{"compound": "tetragonal ordered CdS0.5Se0.5", "space_group": "P4/mmm, no. 123", "method": "PBEsol+D3(BJ)", "remark": "doubtful", "D(E) averaged from about 0.2 eV below to about 0.2 eV above EF [states/eV per atom]": 0.123}
{"compound": "rhombohedral TaSiC2(11-20) surface", "space_group": "R3m, no. 160", "system": "8.0 Å film", "method": "DFT (PBE)", "D(E) averaged from about 0.2 eV below to about 0.2 eV above EF [states/eV per atom]": 0.226}
{"compound": "trigonal NiCo2", "space_group": "P-3m1, no. 164", "method": "vdW-DF2", "D(E) averaged from about 0.2 eV below to about 0.2 eV above EF [states/eV per atom]": 0.900, "avg. Fermi velocity vF [10⁵ m/s]": 3.451, "degree of spin polarisation around EF [%]": -67.85, "largest single-site spin moment (m_max) [μB]": 1.594}
{"compound": "CuAl2-type Fe2B", "experiment": "ordered moment 1.9 μB (tetragonal CuAl2-type, for Fe)", "method": "DFT (PBEsol)", "D(E) averaged from about 0.2 eV below to about 0.2 eV above EF [states/eV per atom]": 0.825, "degree of spin polarisation around EF [%]": -12.15, "largest single-site spin moment (m_max) [μB]": 1.751}
{"compound": "orthorhombic ordered ThSi0.5Ge0.5", "space_group": "Pmc2_1, no. 26", "method": "r2SCAN+rVV10", "D(E) averaged from about 0.2 eV below to about 0.2 eV above EF [states/eV per atom]": 0.472}
{"compound": "1T-TaS2", "system": "2D form, 4 layers", "method": "PBE+D3(BJ)", "D(E) averaged from about 0.2 eV below to about 0.2 eV above EF [states/eV per atom]": 0.479}
{"compound": "rutile VO2(100) surface", "space_group": "P4_2/mnm, no. 136", "system": "13.7 Å film", "method": "DFT (PBEsol)", "D(E) averaged from about 0.2 eV below to about 0.2 eV above EF [states/eV per atom]": 0.471, "degree of spin polarisation around EF [%]": 91.09, "largest single-site spin moment (m_max) [μB]": 1.261}
{"compound": "cubic HgGa", "space_group": "P2_13, no. 198", "method": "DFT (PBE)", "D(E) averaged from about 0.2 eV below to about 0.2 eV above EF [states/eV per atom]": 0.449}
{"compound": "cubic Re2MoTi", "space_group": "Fm-3m, no. 225", "method": "DFT (PBE)", "D(E) averaged from about 0.2 eV below to about 0.2 eV above EF [states/eV per atom]": 0.398, "avg. Fermi velocity vF [10⁵ m/s]": 4.083}
{"compound": "NbC", "system": "(110) film, about 13 Å thick, with W for the outermost Nb", "method": "WC", "D(E) averaged from about 0.2 eV below to about 0.2 eV above EF [states/eV per atom]": 0.384}
{"compound": "Au", "method": "PBEsol+D3(BJ)", "D(E) averaged from about 0.2 eV below to about 0.2 eV above EF [states/eV per atom]": 0.276, "avg. Fermi velocity vF [10⁵ m/s]": 13.58}
{"compound": "rhombohedral ZnSiP2", "space_group": "R3m, no. 160", "method": "DFT (PBE)", "D(E) averaged from about 0.2 eV below to about 0.2 eV above EF [states/eV per atom]": 0.132}
{"compound": "HfSe", "space_group": "P-6m2", "system": "(11-20) surface, 5.2 Å film", "method": "DFT-LDA", "remark": "doubtful", "D(E) averaged from about 0.2 eV below to about 0.2 eV above EF [states/eV per atom]": 0.806}
{"compound": "monoclinic Ni3Pd2(100) surface", "space_group": "C2/m, no. 12", "system": "11.2 Å film", "method": "DFT (PBE)", "D(E) averaged from about 0.2 eV below to about 0.2 eV above EF [states/eV per atom]": 1.649, "degree of spin polarisation around EF [%]": -79.59, "largest single-site spin moment (m_max) [μB]": 0.851}
{"compound": "HfZr2Se5Te", "space_group": "Cm", "system": "sheet, 2 layers", "method": "DFT (PBE)", "remark": "doubtful: the average over energy may be far from the value at the Fermi level itself, and can even change the other way", "D(E) averaged from about 0.2 eV below to about 0.2 eV above EF [states/eV per atom]": 0.121}
{"compound": "cubic Cr3Te", "space_group": "Fm-3m, no. 225", "method": "WC", "remark": "doubtful", "D(E) averaged from about 0.2 eV below to about 0.2 eV above EF [states/eV per atom]": 1.022, "avg. Fermi velocity vF [10⁵ m/s]": 2.271, "largest single-site spin moment (m_max) [μB]": 1.997}
{"compound": "ordered Ga0.25Al0.75", "system": "(100) thin film, about 13 Å thick ({211} on the underlying cubic axes), with In for the outermost Ga", "method": "DFT (PBE)", "D(E) averaged from about 0.2 eV below to about 0.2 eV above EF [states/eV per atom]": 0.424}
{"compound": "tetragonal AgSr2O4(001) surface", "space_group": "I4/mmm, no. 139", "system": "18.7 Å film", "method": "DFT (PBE)", "remark": "doubtful", "D(E) averaged from about 0.2 eV below to about 0.2 eV above EF [states/eV per atom]": 0.184}
{"compound": "hexagonal Cu2La(10-11) surface", "space_group": "P6/mmm, no. 191", "system": "5.3 Å film", "method": "DFT (PBEsol)", "D(E) averaged from about 0.2 eV below to about 0.2 eV above EF [states/eV per atom]": 0.838}
{"compound": "hexagonal ordered Si0.5Sn0.5", "space_group": "P6_3/mmc, no. 194", "method": "DFT (PBE)", "D(E) averaged from about 0.2 eV below to about 0.2 eV above EF [states/eV per atom]": 0.502}
{"compound": "tetragonal Ti4CS(100) surface", "space_group": "I-4m2, no. 119", "system": "6.7 Å film", "method": "DFT (PBE)", "D(E) averaged from about 0.2 eV below to about 0.2 eV above EF [states/eV per atom]": 0.832}
{"compound": "Hf3ZrN4", "space_group": "Imm2", "method": "r2SCAN+rVV10", "D(E) averaged from about 0.2 eV below to about 0.2 eV above EF [states/eV per atom]": 0.236}
{"compound": "tetragonal Al3Co", "space_group": "P4/mmm, no. 123", "method": "DFT (PBE)", "D(E) averaged from about 0.2 eV below to about 0.2 eV above EF [states/eV per atom]": 0.452}
{"compound": "tetragonal NbZrHfN3(110) surface", "space_group": "I4mm, no. 107", "system": "6.7 Å film", "method": "DFT (PBE)", "D(E) averaged from about 0.2 eV below to about 0.2 eV above EF [states/eV per atom]": 0.455}